First-principles data

At the PBEsol level, beta-Mo₂N (under biaxial strain of -2% in the (001) plane) shows an electronic density of states near the Fermi level (within about 0.2 eV) of 0.658 states/eV per atom, an E_strain of 18.27 meV atom⁻¹ and an average in-plane stress (tensile positive) of -13.07 GPa.

At the WC level, Rb₂TlScCl₆ in Fm3̄m shows a computed energy band gap of 3.18 eV.

According to r2SCAN, Ni-diopside (CaNiSi₂O₆) has a computed Eg sampled on the k-grid (possibly larger than the full-zone gap, set to 0 when less than 0.1 eV) of 3.19 eV.

At the PBEsol level, ordered Hf₀.₂₅Zr₀.₇₅O₂ in P4̄2m ((110)-plane biaxial strain: -3%, cell clamped out of plane) (remark: without LO-TO splitting) shows a highest optical phonon frequency at Γ of 739 cm^-1.

According to LAK, HfSiC2 in P-4m2 has an E_f of -0.08 eV atom⁻¹.

Experimentally, unstrained ZrSiO4 (I41/amd) has a band gap of 7.1 eV (estimate from synchrotron-excited luminescence spectra). According to LDA, ZrSiO₄ in F4̄3m (under biaxial strain of -1% in the (110) plane) has a computed energy band gap of 4.88 eV.

Measurements on SrSnO3 (Pnma) find a volume of 13.13 Å³/atom (diffraction). At the PBEsol level, SrSnO₃ in Imma shows a cell volume per atom of 13.2 Å³/atom.

At the PBE level, GeHfO4 in P63mc (remark: without LO-TO splitting) shows a highest optical phonon frequency at Γ of 995 cm^-1.